BiO(HCO3) (P21/c, monoclinic) by r²SCAN+rVV10 → bulk modulus 64 GPa
scandium ruthenium antimonide (Sc6RuSb2) (P-62m, hexagonal) by r2SCAN meta-GGA → calculated band gap 0.00 eV
magnesium cadmium arsenide (Mg2CdAs2) (P63mc, hexagonal), neutral vacant magnesium site (Va_Mg), Mg-rich by r2SCAN meta-GGA → formation energy 1.44 eV
MnGa15As15Se (Cm, monoclinic) by r2SCAN meta-GGA → net magnetic moment 0.00 μB/atom
scandium germanide (ScGe) (Cmcm, orthorhombic), face: (0 1 0) by r2SCAN meta-GGA → share of the equilibrium shape on {010} 24 %
nickel gallium germanide (Ni4GaGe) (Pmn21, orthorhombic), (010) surface plane, no spin by r2SCAN meta-GGA → surface energy 1.77 J/m2
copper oxide (Cu5O3) (P-3m1, trigonal), (0001) surface plane by r2SCAN meta-GGA → surface energy 0.24 J/m2
MgCr2Pd5Pt4 intermetallic (P4/mmm, tetragonal), (001) surface plane by RPBE → adsorption energy of O by RPBE 0.56 eV, adsorption energy of CO by RPBE -1.23 eV, adsorption energy of O less that of CO by RPBE 1.80 eV
clinopyroxene MgGeO3 (C2/c, monoclinic) by HSE06 hybrid DFT → calculated least direct gap 4.73 eV; vs observed: MgGeO3 (Pbca): optical gap = 5.68 eV (polycrystal, 295 K, diffuse reflectance)
PtTiO4 (Cmmm) by r2SCAN meta-GGA → net magnetic moment 0.00 μB/atom
D03 Fe3Ge(331) by r2SCAN meta-GGA (remark: perhaps lowered by a distortion) → surface energy 1.67 J/m2
wurtzite-derived MnGeN2(110) by r2SCAN meta-GGA → ionization energy 4.30 eV
CaPtBi (F-43m) by r²SCAN+rVV10 → shear modulus 28.7 GPa, Young's modulus 76.4 GPa
erbium rhodium silicide (Er2RhSi3) (Fmmm, orthorhombic) by r²SCAN+rVV10 → formation energy -0.99 eV/atom
Na4Li3Ag2Mg3Te8 (P3m1, trigonal), neutral vacant sodium site (Va_Na) by r2SCAN meta-GGA → change of the net moment by a vacancy 0.00 μB
AgNb3S6 (P63/mcm), (0001) surface, another cut by r2SCAN meta-GGA → surface energy 0.36 J/m2
Mg3CdO4 (I4/mmm) by HSE06 hybrid DFT → calculated least direct gap 4.73 eV, calculated band gap with spin-orbit coupling 2.80 eV
bismuth tungsten oxide (BiW2O6) (C2/c, monoclinic) by r2SCAN meta-GGA → formation energy -1.93 eV/atom
manganese uranium nitride (MnU4N8) (I4/mmm, tetragonal) by HSE06 hybrid DFT → calculated least direct gap 0.25 eV
aluminum tungsten oxide (AlWO4) (C2/m, monoclinic) by HSE06 hybrid DFT → calculated band gap 2.35 eV
Ba2Pb2ZnO7 (P-421m) by r2SCAN meta-GGA → net magnetic moment 0.00 μB/atom
Li11Sr4Ca4CuP4N16 (P1, triclinic) by r²SCAN+U ΔSCF, scaled to measurement → estimated energy of Ce³⁺'s lowest 4f-5d absorption 1.68 eV
tungsten platinum carbide (W2Pt2C) (P63/mmc, hexagonal), (0001) surface plane by r2SCAN meta-GGA → work function 4.98 eV
La2CrO6 (C2/c), (310) surface, on: anion by r2SCAN meta-GGA → adsorption energy of H on an anion -1.15 eV
Rb3HTe (Pm-3m, cubic) by r²SCAN+rVV10 → net magnetic moment 0.00 μB/atom
nickel manganese fluoride (NiMnF8) (Pmmn, orthorhombic) by HSE06 hybrid DFT → calculated band gap 2.95 eV
lanthanum tin oxide (La2SnO) (C2/c, monoclinic) by HSEsol → calculated band gap 0.00 eV
W2Be3Si (R-3m) by r2SCAN meta-GGA → formation energy -0.27 eV/atom
Mg2P2Se6 (R-3, rhombohedral) by HSEsol → calculated least direct gap 2.99 eV, calculated band gap with spin-orbit coupling 2.98 eV, density 4.00 g/cm³, energy above competing phases -95 meV/atom
hafnium arsenide (Hf5As4) (P63/mcm, hexagonal) by r2SCAN meta-GGA → density 12.05 g/cm³, energy above competing phases 191 meV/atom, cohesive energy 5.70 eV/atom, states at Fermi level 0.59 per eV per atom
Ra2Ba2O(O2)3 (C2/m, monoclinic) by HSE06 hybrid DFT → calculated least direct gap 4.14 eV
SrY2Rh9 intermetallic (R-3m, rhombohedral), (02-21) surface plane by r2SCAN meta-GGA → surface energy 1.84 J/m2